Calculated properties

crystal, symmetry, system, functional, remark, result, observed
LuRhAu2, P4/mmm, -, HISS, without LO-TO splitting, maximum zone-center phonon frequency (no LO-TO splitting) 162 1/cm, -
ZnN2, C2/m, -, DFT (PBEsol), -, atomic volume 13.0 Å3/atom, -
ZnGa2STe2Se, P1, -0.8% biaxial strain parallel to (100), r2SCAN meta-GGA, -, atomic volume 26.5 Å3/atom, -
KMoCl6, R-3, -, PBEsol+SOC, -, net magnetic moment μ 0.12 μB per atom, -
Ga5Al3N6As2, P3m1, -, HSE06 hybrid DFT, -, atomic volume 13.4 Å3/atom, -
ZnGeO3, P-1, on the lattice of ZnTiO3, r2SCAN meta-GGA, -, ⟨dNN⟩ 1.815 Å; mean distance between the germanium site and the 5 closest atoms 1.877 Å, -
chalcopyrite ZnGeSb2, -, -, DFT (PBEsol), -, ΔEf 0.03 eV atom⁻¹, -
NiAs-type SnCu, P63/mmc, "+2% biaxial strain in the (0001) plane, other dimensions held", PET-MAD-S 1.6 (machine-learned potential), without LO-TO splitting, maximum zone-center phonon frequency (no LO-TO splitting) 217 1/cm, -
Pb5S4Te, R-3m, "+2% biaxial strain in the (11-20) plane, other dimensions held", HSE06 hybrid DFT, -, calculated Eg 0.93 eV, -
Y2ScInN4, Cmmm, -2.4% biaxial strain parallel to (001), PET-OMat-S (machine-learned potential), -, strain energy per atom 17.68 meV/atom; mean in-plane normal stress in the tension-positive convention -8.974 GPa, -
LiTlC, F-43m, -, DFT (PBEsol), -, atomic volume 14.0 Å3/atom, -
B2 RuAl, Pm-3m, -4.5% [111] uniaxial strain, r2SCAN-L, -, atomic volume 13.1 Å3/atom, unstrained RuAl (Pm-3m): volume 13.39 Å³/atom (diffraction)